DFT results

1T-TiSe2 (P-3m1, #164) | vdW-DF3-opt2 | bulk modulus: 41 GPa
rock-salt YS (Fm-3m) | PBE0 | bulk modulus: 103 GPa [experiment: bulk modulus 96.95 GPa (single crystal, from ultrasonic single-crystal elastic constants)]
Ca5(PO4)3F (P63/m) | vdW-DF-cx | bulk modulus: 90 GPa [experiment: bulk modulus 94 GPa (apatite, powder, natural mineral, isotropic compact, extrapolated from high pressure to full density, ultrasonic wave propagation)]
TbVO4 (I4_1/amd, #141) | DFT (LDA) | bulk modulus: 155 GPa [experiment: bulk modulus 122 GPa (zircon, powder, 300 K, high-pressure synchrotron XRD)]
xenotime TbPO4 | PBEsol, under hydrostatic pressure | bulk modulus: 146 GPa
rock-salt CaTe (Fm-3m) | r²SCAN+D4 | bulk modulus: 41 GPa [experiment: bulk modulus 42 GPa (powder)]
tetragonal WSi2 (I4/mmm) | B3LYP | bulk modulus: 212 GPa [experiment: bulk modulus 222 GPa]
δ-Ni2Si | vdW-DF3-opt2 | bulk modulus: 199 GPa [experiment: bulk modulus 147 GPa (Pbnm, third-order Birch-Murnaghan fit to 75 GPa, X-ray diffraction)]
reedmergnerite (NaSi3BO8) | optB88-vdW | bulk modulus: 76 GPa [experiment: bulk modulus 69.8 GPa (triclinic feldspar, B ordered in T1o, single crystal, 300 K, high-pressure single-crystal X-ray diffraction)]
YBCO-124 (Ba2YCu4O8) | PET-OMat, Reuss's bound at 300 K, on a structure that the potential relaxed and DFT didn't | bulk modulus: 86 GPa [experiment: bulk modulus 118 GPa (powder, neutron diffraction)]
mullite-type BiMn2O5 | r²SCAN+U, Reuss's bound, as under hydrostatic pressure | bulk modulus: 137 GPa [experiment: bulk modulus 138 GPa (synchrotron powder XRD in diamond anvil cell)]
CsCl-type CsBr (Pm-3m) | vdW-DF-cx | bulk modulus: 16 GPa [experiment: bulk modulus 15.6 GPa (cubic, single crystal, 298 K, from single-crystal elastic constants)]
Pd (Fm-3m) | r²SCAN, Reuss's bound at 300 K | bulk modulus: 171 GPa [experiment: bulk modulus 195 GPa (corrected for zero-point effects)]
A-type La2O3 | PBE+D3, Reuss's bound, as under hydrostatic pressure | bulk modulus: 113 GPa [experiment: bulk modulus 113 GPa (A-type hexagonal)]
InAs | r²SCAN+rVV10 | bulk modulus: 60 GPa [experiment: bulk modulus 57.94 GPa]
CaTi2O4-type MgCr2O4 | r²SCAN0 | bulk modulus: 218 GPa [experiment: bulk modulus 185.4 GPa (with its pressure derivative fixed at 4, by x-ray diffraction under pressure)]